DFT results

Task: estimate the RPA@r²SCAN result for KSeAsS in Cc (remark: doubtful: it includes the strain energy of another functional's geometry).
Answer: formation energy -0.8 eV per atom

Q: What does r2SCAN meta-GGA give for ordered Rb0.5Na0.5HI2 in I222?
A: The lowest optical phonon at the zone centre (negative if imaginary) is 27.22 cm⁻¹, the mean electronic relative permittivity is 3.204 and the long-wavelength refractive index (mean over directions) is 1.790.

Q: What does rSCAN give for AgAlSTe in I212121?
A: The calculated band gap is 1.4 eV.

Task: estimate the mBEEF result for TlGaS2 in I4/mcm.
Answer: density of states within about 0.2 eV of the Fermi level 0.100 states/eV per atom

Task: estimate the HSE06 hybrid DFT result for Mg2La2Pd in I4/mmm (-1.5% biaxial strain in the (001) plane).
Answer: volume 27 Å³ per atom

Task: estimate the r2SCAN meta-GGA result for Zr2CS MAX phase (biaxially strained by +1.5% in the (10-10) plane).
Answer: volume 16 Å³ per atom
In experiments on unstrained Zr2CS (P63/mmc), the volume is 15.12 Å³/atom (diffraction).

Q: What does DFT (PBEsol) give for pseudocubic Si3P4 in P-43m (biaxially strained by +0.75% in the (110) plane)?
A: The energy relative to the unstrained cell is 1.109 meV/atom and the mean in-plane stress, positive in tension is 1.315 GPa.

Task: estimate the r²SCAN+rVV10 result for CrCuTe4 in P2/m (-1.5% biaxial strain in the (100) plane).
Answer: net magnetic moment 0.5 μB per atom

Task: estimate the HSE06 hybrid DFT result for ZrSi2 in Cmcm (+3% uniaxial strain along [100], other dimensions held).
Answer: lowest optical phonon at the zone centre (negative if imaginary) 145.5 cm⁻¹

Q: What does LDA (VWN) give for Ga2BP3 in P3m1?
A: The hole mass (harmonic mean over directions) is 0.234 m_e.

Q: What does r2SCAN meta-GGA give for Ti2Cr2C3 in C2/m?
A: The formation energy is -0.6 eV per atom.

Q: What does HSE06 hybrid DFT give for GdScO3 in Pnma?
A: The volume is 12 Å³ per atom.
Experimentally, it has a volume of 12.47 Å³/atom (diffraction).

Q: What does DFT (PBEsol) give for HfTiN in P4/nmm?
A: The formation energy is -1.3 eV per atom.

Q: What does r2SCAN meta-GGA give for Zr2InAs in Cm?
A: The density of states within about 0.4 eV of the Fermi level is 0.492 states/eV per atom.

Task: estimate the HSE06 hybrid DFT result for Sc3Al2AgSe8 in R3m.
Answer: volume 24 Å³ per atom

Task: estimate the r²SCAN+SOC result for ZrTi2N3 in P-6m2.
Answer: formation energy -1.8 eV per atom